DFT results

MACE-MPA-0 (machine-learned potential) gives Zr$_{5}$RuCo$_{4}$ [P4/mmm] a volume per atom of 16.6 A^3/atom. Experimentally, Co (hcp, P63/mmc) has a work function of 5.1 eV ((0001) face, 300 K, photoemission). r2SCAN gives the cobalt (0001) surface [R$\bar{3}$m] (thickness t = 6.7 Å) an electron work function of 4.58 eV. r2SCAN gives ScCoH$_{3}$ [Cmcm] a calculated electronic band gap of 0.00 eV. r2SCAN gives Sb substituting for Mo in TaMoN [P4/nmm] (6.25% Sb) an electronic density of states near the Fermi level (within about 0.4 eV) of 0.260 states/eV per atom.